DFT results

Q: What does SCAN give for KAlF4 (I-4m2)?
A: The theoretical minimum direct energy gap is 7.462 eV.

Task: estimate the PBE0@PBE result for I₂NbO (C2, monoclinic) (-3% [001] uniaxial strain).
Answer: theoretical minimum direct energy gap 2.469 eV

Q: What does PBE0 give for Hf₂Se₆Zr (P3̄m1, trigonal)?
A: The theoretical minimum direct energy gap is 2.419 eV.

Task: estimate the GW (G0W0 from PBE) result for GeSi3 (P3m1) (+1.6% uniaxial strain along [0001]).
Answer: theoretical minimum direct energy gap 1.325 eV

In the lab, BiBrS (Pnma) shows a smallest direct gap of 2.03 eV (film, photothermal deflection spectroscopy).
Task: estimate the r²SCAN+D3(BJ) result for demicheleite-(Br) (BiBrS) (+1.2% [010] uniaxial strain).
Answer: theoretical minimum direct energy gap 2.338 eV

As measured, unstrained O5Ta2 (Amm2) has a band gap of 4.0 eV (powder, diffuse reflectance).
Task: estimate the DFT-PBE result for O₅Ta₂ (Cmmm, orthorhombic) (-1.5% [100] uniaxial strain).
Answer: theoretical minimum direct energy gap 2.833 eV

Q: What does HSE06@PBE give for Cd₅S₃Se₃Zn (P3m1, trigonal) (biaxially strained by +0.5% in the (0001) plane)?
A: The theoretical minimum direct energy gap is 1.504 eV.

Task: estimate the HSE06@PBE result for BaClF (P4/nmm, tetragonal).
Answer: theoretical minimum direct energy gap 6.815 eV

Experiment gives Ga0.5In0.5As (alloy, F-43m) a band gap of 0.72 eV (polycrystal, 300 K, direct, n = 5e16 to 2.5e18 cm-3, photoconductivity).
Q: What does DFT-HSE06 give for As₂GaIn (P3m1, trigonal)?
A: The theoretical minimum direct energy gap is 0.437 eV.

Q: What does DFT-r2SCAN give for BaCaO₄Ti (I4mm, tetragonal) (biaxially strained by +1.6% in the (100) plane)?
A: The theoretical minimum direct energy gap is 2.487 eV.

Experiment gives LiNbO3 (R3c) a smallest direct gap of 4.3 eV (single crystal, 298 K, direct transition).
Task: estimate the DFT-HSE06 result for LiNbO3 (P21/c).
Answer: theoretical minimum direct energy gap 4.950 eV

Task: estimate the DFT-PBEsol result for AlGa₅P₆ (Cm, monoclinic).
Answer: theoretical minimum direct energy gap 1.315 eV

Task: estimate the DFT-PBEsol result for O₈Ti₃Zr (P2/m, monoclinic) (biaxially strained by -2% in the (010) plane).
Answer: theoretical minimum direct energy gap 2.088 eV

Task: estimate the PBE0@PBE result for Tl2SnCl6 (Fm-3m).
Answer: theoretical minimum direct energy gap 4.543 eV

Task: estimate the DFT-PBEsol result for a nanosheet of Mo₂NbReS₈ (ε_biax = +2% in plane).
Answer: theoretical minimum direct energy gap 1.102 eV

Q: What does DFT-PBEsol give for AlGa₂InO₆ (R3, rhombohedral) (biaxially strained by +2.4% in the (0001) plane)?
A: The theoretical minimum direct energy gap is 2.379 eV.

Task: estimate the PBE+D3(BJ) result for AgNO₃ (R3m, rhombohedral) (constrained to the KNO₃ lattice).
Answer: theoretical minimum direct energy gap 2.111 eV

Task: estimate the DFT-r2SCAN result for BiNaO₆Zr₂ (R3, rhombohedral) (biaxially strained by +2% in the (101̄0) plane).
Answer: theoretical minimum direct energy gap 3.913 eV

Task: estimate the DFT (LDA) result for Ga₂In₆S₃Se₅ (P3m1, trigonal).
Answer: theoretical minimum direct energy gap 0.245 eV

Task: estimate the GW (G0W0 from PBE) result for rorisite (CaClF) (P4/nmm, tetragonal).
Answer: theoretical minimum direct energy gap 9.036 eV

Task: estimate the r²SCAN+D3(BJ) result for alpha-BeCl₂ (Ibam, orthorhombic).
Answer: theoretical minimum direct energy gap 7.326 eV

Task: estimate the DFT-r2SCAN result for HfO₄Zr (P4̄m2, tetragonal) (constrained to the HfGeO₄ lattice).
Answer: theoretical minimum direct energy gap 5.067 eV

Q: What does HSE06@PBE give for CaSrHf2O6 (P4/mmm) (at 12 GPa)?
A: The theoretical minimum direct energy gap is 5.911 eV.

Task: estimate the HSE06@PBE result for Al₂LaO₆Y (P3̄m1, trigonal).
Answer: theoretical minimum direct energy gap 5.287 eV